| compound | symmetry | case | measured | method | remark | result |
|---|---|---|---|---|---|---|
| CdZn₂BiSb | P-3m1, No. 164 | biaxially strained by -0.5% in the (0001) plane | - | r2SCAN | - | out-of-plane strain ε_⊥ for the (0001) orientation 0.382 % |
| YPt2B2C | I4/mmm | +2% uniaxial strain along [001] | - | rev-vdW-DF2 | - | average DOS within approximately ±0.2 eV of the Fermi level 0.371 states/eV per atom |
| FeMg₆Ge₂ | P-62m, No. 189 | biaxially strained by -1.5% in the (11-20) plane | - | HSE03 | - | average DOS within approximately ±0.2 eV of the Fermi level 0.284 states/eV per atom; spin polarization near E_F -20.52 %; highest spin moment of any atom 3.116 Bohr magnetons |
| Au₅InF₈ | C2/m, No. 12 | - | - | HSE06 | - | ΔE_f -1.12 eV per atom |
| iodide of Millon's base (Hg₂NI) | - | - | - | PBEsol | - | hole conductivity effective mass (directional harmonic mean) 0.555 m₀; G_VRH 12.77 GPa; modulus of elasticity (Hill average) 35.64 GPa; C11 76.50 GPa; C12 49.98 GPa |
| Zr2FeIr | P4/mmm | - | - | PBEsol | - | magnetic moment per atom 0.20 μB per atom |
| KTlO | C2/m, No. 12 | under uniaxial strain of -3.6% in the [010] direction | - | TASK | - | hole conductivity effective mass (directional harmonic mean) 1.649 m₀ |
| C2H2N4O12 | P21/c | +1.2% biaxial strain in the (010) plane | C2H2N4O12 (P21/c): a = 7.549, b = 7.3, c = 8.376 Å (single crystal, 173 K, single-crystal X-ray diffraction, on the paper's own axes) | r²SCAN+D3(BJ) | - | lattice constant a 7.699 Å; lattice parameter b 7.227 Å; c 8.286 Å; volumetric mass density 1.993 g/cm³; average distance from each atom to its closest neighbor 1.214 Å; min. O–1NN distance 1.188 Å |
| Sc₃Co₂Ag₃ | P-62m, No. 189 | - | - | r2SCAN | - | average DOS within approximately ±0.2 eV of the Fermi level 0.601 states/eV per atom; G_VRH 38.43 GPa; modulus of elasticity (Hill average) 102.5 GPa; C11 166.7 GPa; C12 81.81 GPa; C13 79.17 GPa |
| C₈H₃₂B₆CrO₂ | P2₁/c, No. 14 | at p = 4.5 GPa | - | r²SCAN+SOC | not the ground state; doubtful: the run may have ended in a false, metastable or unconverged electronic or spin state | highest spin moment of any atom 1.974 Bohr magnetons; largest absolute orbital contribution to an atom's magnetic moment 0.009 Bohr magnetons |
| Pb₅ZnSTe₅ | P3m1, No. 156 | - | - | r2SCAN | - | volumetric mass density 6.026 g/cm³; average distance from each atom to its closest neighbor 2.903 Å; lattice constant a 4.374 Å; c 29.46 Å; average distance from the Pb site to its 4 nearest neighbors 3.137 Å |
| MnCr₅ | Cmmm, No. 65 | - | - | PBEsol | - | ΔE_f 0.01 eV per atom |
| InGaAl₆P₈ | Cm, No. 8 | - | - | r²SCAN0 | - | calculated direct band gap 3.311 eV |
| Ca8Te3SeH8 | C2/m | - | - | HSE12s | - | calculated electronic band gap 1.95 eV |
| Au₄CoSn₂S₇ | C2, No. 5 | - | - | PBEsol+DMFT | not the ground state | maximum PM-phase persistent d-shell moment 2.810 Bohr magnetons; maximum equal-time d-shell moment 2.856 Bohr magnetons |
| Hg₃Cd₅S₇Se | P3m1, No. 156 | - | - | r2SCAN | - | ΔE_f -0.56 eV per atom |
| AuSb | P2₁/m, No. 11 | - | - | rMS-RPBEl | - | calculated electronic band gap 0.00 eV |
| NaSrZrBiO₆ | F-43m, No. 216 | - | - | AM05 | - | calculated electronic band gap 1.48 eV |
| FePd2Rh | I-4m2 | - | - | PBEsol | - | local orbital moment on the most magnetic species 0.059 Bohr magnetons |
| MgCd₂Zn₃S₆ | P3m1, No. 156 | biaxially strained by -1% in the (11-20) plane | - | HSE06 | - | electron effective mass m* 0.20 m₀ |
| Pd₃Ag₂Cu₂ | C2/m, No. 12 | - | - | HSE06 | - | ΔE_f -0.14 eV per atom |
| ordered ZnSe₀.₅S₀.₅ | P-4m2, No. 115 | - | - | HSE06 | - | calculated electronic band gap 2.68 eV |
| YSc3Pd8Cu4 | Immm | +1.5% uniaxial strain along [001] | - | PBEsol | - | average DOS within approximately ±0.4 eV of the Fermi level 0.321 states/eV per atom; E(ε) − E(0) 1.371 meV atom⁻¹; uniaxial stress σ (positive in tension) 2.000 GPa |
| Mo₃MnAl₂C₂ | P3m1, No. 156 | - | - | PET-OMat-S (machine-learned potential) | - | ΔE_f -0.20 eV per atom |